Simulation summary

- Y2HfSiO7 (Cm), +1% uniaxial strain along [001]: LDA electron effective mass 0.48 mₑ
- ordered Sn<sub>0.125</sub>Si<sub>0.375</sub>Ge<sub>0.5</sub> (P-43m): PBE lowest optical phonon frequency at Γ (imaginary shown as negative) 71.30 cm^-1
- RuScGe (P-62m): WC density of states within about 0.2 eV of the Fermi energy 0.297 states/eV per atom
- ordered HfS<sub>0.25</sub>Se<sub>1.75</sub> (P3m1), -1% biaxial strain in the (0001) plane: HSE06@PBE computed E<sub>g</sub>^dir 2.132 eV
- ordered Ga<sub>0.25</sub>Al<sub>0.75</sub>N (Cm), +0.5% biaxial strain in the (001) plane: PBEsol m<sub>h</sub>* (harmonic average over directions) 0.700 mₑ, strain energy E<sub>s</sub> 0.590 meV atom⁻¹, direction-averaged in-plane stress σ<sub>ip</sub> (positive for tension) 1.880 GPa
- CuCr2S4 (P2/m): revPBE total magnetic moment per atom 0.73 Bohr magnetons per atom; vs lab value: CuCr2S4 (spinel, Fd-3m): saturation moment per atom 0.657 μB (4.5 K)
- ordered W<sub>0.5</sub>Mo<sub>0.5</sub> (Pmmm): PBEsol unit cell dimension a 3.142 Å, unit-cell parameter b 4.447 Å, cell length c 8.897 Å, mass density 14.95 g/cm3, mean distance to the closest neighbouring atom 2.722 Å, min. W–1NN distance 2.722 Å
- V<sub>2</sub>FeCuO<sub>7</sub> (C2): PBEsol average volume per atom 11.7 Å^3/atom
- ordered AlAs<sub>0.25</sub>P<sub>0.75</sub> (P-43m), +1.5% biaxial strain in the (111) plane: PBE0 computed E<sub>g</sub>^dir 2.583 eV
- HfSnO<sub>4</sub> (Cmmm): PBEsol (remark: doubtful: two programs disagree under PBEsol; without LO-TO splitting) highest-frequency Γ mode without LO–TO splitting 761 cm^-1
- CaTi4P6O24 (R-3), +2.25% uniaxial strain along [0001]: PBEsol computed E<sub>gap</sub> 2.94 eV
- NbTiO<sub>4</sub> (Pmn2<sub>1</sub>), -1.2% biaxial strain in the (100) plane: SevenNet-l3i5 (machine-learned potential) average volume per atom 11.3 Å^3/atom
- ScYO<sub>3</sub> (R-3c), at 6 GPa: r2SCAN average volume per atom 12.1 Å^3/atom
- LiNbO3-type TaLiO<sub>3</sub>, -4.5% biaxial strain in the (0001) plane: PET-OMat-S (machine-learned potential) strain energy E<sub>s</sub> 33.77 meV atom⁻¹, direction-averaged in-plane stress σ<sub>ip</sub> (positive for tension) -11.81 GPa
- GeTe (P6<sub>3</sub>/mmc): optB88-vdW average volume per atom 28.2 Å^3/atom; vs lab value: GeTe (Fm-3m): volume 27.27 Å³/atom (diffraction)
- NiFe (Pm-3m): AM05 formation energy per atom 0.10 eV per atom
- TiCs<sub>2</sub>Cl<sub>6</sub> (Fm-3m): PBE average volume per atom 32.8 Å^3/atom; vs lab value: volume 29.64 Å³/atom (diffraction)
- gamma-InSe (R3m), at 4.5 GPa: vdW-DF2 (remark: without LO-TO splitting) highest-frequency Γ mode without LO–TO splitting 221 cm^-1; vs lab value: InSe (gamma (layered), R3m) at ambient pressure: highest zone-centre phonon 227 cm⁻¹ (Raman)
- quartz (SiO<sub>2</sub>) (P3<sub>2</sub>21), +3% uniaxial strain along [1-100]: WC average volume per atom 12.2 Å^3/atom; vs lab value: unstrained SiO2 (P3221): volume 12.56 Å³/atom (298 K, diffraction)
- CuAuRe2O8 (I-4): r2SCAN (remark: doubtful) m<sub>h</sub>* (harmonic average over directions) 3.869 mₑ
- W<sub>5</sub>Ge<sub>3</sub> (P6<sub>3</sub>/mcm): PET-OMat-S (machine-learned potential) polycrystalline shear modulus in the Voigt-Reuss-Hill approximation 59.13 GPa, isotropic Young's modulus in the Voigt–Reuss–Hill (VRH) scheme 162.5 GPa, C<sub>11</sub> 303.9 GPa, C<sub>12</sub> 197.6 GPa, C<sub>13</sub> 144.0 GPa, C<sub>33</sub> 361.1 GPa
- gamma-CuTi, +0.5% biaxial strain in the (100) plane: PBEsol electronic DOS g(E<sub>F</sub>) 0.620 states/eV per atom, mean carrier speed at the Fermi energy 3.916 10⁵ m/s, strain energy E<sub>s</sub> 0.201 meV atom⁻¹, direction-averaged in-plane stress σ<sub>ip</sub> (positive for tension) 0.837 GPa
- SnTiCaSrO<sub>6</sub> (Pmmm), at 5 GPa: PBEsol unit cell dimension a 3.929 Å, unit-cell parameter b 5.531 Å, cell length c 5.547 Å, mass density 5.376 g/cm3, mean distance to the closest neighbouring atom 2.099 Å, min. Sr–1NN distance 2.766 Å
- MgGeN<sub>2</sub> (P3m1): revPBE (remark: doubtful: the gap is so narrow that the bands may be crossed or inverted) computed E<sub>g</sub>^dir 0.116 eV; vs lab value: MgGeN2 (Pna21): band gap 4.28 eV (film, optical transmittance)